DFT results

KLi3I4 (space group Pm-3m) was studied in PBE, where its formation energy equals -1.29 eV per atom.
Within AM05, Au2AgSn (space group P-6m2) is found to have a formation energy of 0.02 eV per atom.
AuAg2In (space group P3m1, trigonal) was studied in r2SCAN, where its formation energy equals 0.00 eV per atom.
Mg5Cd (space group P-62m, hexagonal) was studied in PET-OMAD-S (machine-learned potential), where its formation energy equals -0.05 eV per atom.
NiCu2In (space group F-43m, cubic) was studied in PBEsol, where its formation energy equals -0.02 eV per atom.
LaZn (space group Pm-3m) was studied in PBEsol, where its formation energy equals -0.28 eV per atom. In the lab, LaZn (Pm-3m) shows a formation enthalpy of -59.99 kJ/mol (powder, 298 K, solution calorimetry in liquid tin).
Within r²SCAN+D3(BJ), RbN3 (space group R-3m, rhombohedral) (remark: doubtful: it includes the strain energy of another functional's geometry) is found to have a formation energy of -0.19 eV per atom. When RbN3 (I4/mcm) is measured, the formation enthalpy is -0.29 kJ/mol.
Within PBEsol, TiTaIr2 (space group P4/mmm, tetragonal) is found to have a formation energy of -0.72 eV per atom.
TiVC2 (space group P4/mmm, tetragonal) was studied in r2SCAN, where its formation energy equals -0.80 eV per atom.
Within PBEsol, CsCl-type VRu is found to have a formation energy of -0.22 eV per atom.
TaW2 (space group P-3m1) was studied in PBE, where its formation energy equals -0.08 eV per atom.
Within PET-OMAD-S (machine-learned potential), BaPd (space group Cmcm, orthorhombic) is found to have a formation energy of -0.48 eV per atom.